Computed values

crystal  symmetry  case  functional  remark  result  expt.
AlMoTi2  P4/mmm  -  DFT-PBEsol  -  lowest optical phonon at the zone centre (negative if imaginary) 174.0 cm⁻¹; resistivity from phonons at 300 K (in the basal plane) 22.70 μΩ cm; resistivity from phonons at 300 K (along c) 39.14 μΩ cm; electron-phonon coupling constant λ 0.456; electrons' mean free path at 300 K 5.122 nm  -
Sn2AuCo  P-3m1  -  DFT (r2SCAN)  -  phonon-limited resistivity at 300 K 11.3 μΩ cm  -
AlCuSTe  Cc  +1% biaxial strain in the (001) plane  PET-OMAD-S+D3(BJ) (machine-learned potential)  -  volume 21.4 Å³/atom  -
wolframite-type ScNbO4  P2/c  -1% uniaxial strain along [001]  hybrid DFT (HSE06)  -  theoretical band gap 5.21 eV  ScNbO4 (P2/c): optical gap 4.8 eV (from a fit with excitons, not a Tauc plot, at room temperature, by diffuse reflectance, on a powder)
sodium tetrafluoridobromate(III) (NaBrF4)  I-4  -  DFT-PBEsol  -  formation energy -1.63 eV/atom  -
Ga4ZnAs4S  R3m  -  r2SCAN+rVV10  -  mean electron effective mass 0.08 m_e  -
TiZr2TaN4  Pmm2  -  SevenNet-l3i5 (machine-learned potential)  -  volume 11.1 Å³/atom  -
TiSc2N3  I4/mmm  -  DFT (r2SCAN)  -  volume 10.7 Å³/atom  -
SnGaTi4  P-6m2  -  PET-MAD-S 1.6 (machine-learned potential)  -  volume 17.1 Å³/atom  -
Ba2FeTaO6  Fm-3m  -  rev-vdW-DF2  not the ground state  net magnetic moment 0.50 μB/atom  -
Cu2MgSiTe4  I-42m  -  SCAN+rVV10  -  volume 27.2 Å³/atom  -
B2NP  Pmn21  -  DFT (r2SCAN)  -  lowest optical phonon at the zone centre (negative if imaginary) 238.4 cm⁻¹; mean lattice thermal conductivity at 300 K 54.84 W/(m K); mean lattice thermal conductivity at 300 K with a single isotope of each element 57.77 W/(m K)  -
ZnBaOTe  P63mc  -  SCAN+rVV10  -  formation energy -1.83 eV/atom  -
Sc2SbBi  P63/mmc  +1.5% biaxial strain in the (0001) plane  DFT (r2SCAN)  -  volume 27.0 Å³/atom  -
RuHf2  I4/mmm  -  vdW-DF3-opt1  -  density of states within about 0.2 eV of the Fermi level 0.957 states/eV per atom; mean Fermi velocity 3.476 10⁵ m/s  -
CuC2NH2Br  P-1  -  BEEF-vdW  -  formation energy -0.14 eV/atom  -
Al4CuTi  P3m1  -  WC  -  density of states within about 0.2 eV of the Fermi level 0.675 states/eV per atom  -
trigonal BaSi2  P-3m1  -  DFT (r2SCAN)  -  volume 25.6 Å³/atom  volume 25.20 Å³/atom (diffraction)
SnLaP2  P4/mmm  -  RPA@r2SCAN  doubtful: the cell and its end members may not have kept one structure  energy of mixing from SnP and LaP in the Fm-3m structure 169.1 meV/atom  -
InMg3Pt2  Pn-3m  -  DFT (r2SCAN)  -  density 7.760 g/cm³; mean distance to the nearest neighbour 2.718 Å; lattice constant a 6.277 Å; mean distance from In to its 4 nearest neighbours 2.718 Å; mean distance from Mg to its 4 nearest neighbours 2.718 Å  -
Zn3Hg2SSe4  R3m  +1.2% biaxial strain in the (11-20) plane  SCAN+rVV10  doubtful: the gap is so narrow that the bands may be crossed or inverted  theoretical smallest direct gap 0.052 eV  -
MgCaLi2Br4Cl2  P1  -2% uniaxial strain along [010]  DFT (LDA)  -  theoretical band gap 4.36 eV  -
RhTi3Hf2  R-3m  -  DFT-PBEsol  -  formation energy -0.36 eV/atom  -
LiTeO3F  C2/m  -  MS-B86bl  doubtful: it includes the strain energy of another functional's geometry  formation energy -1.22 eV/atom  -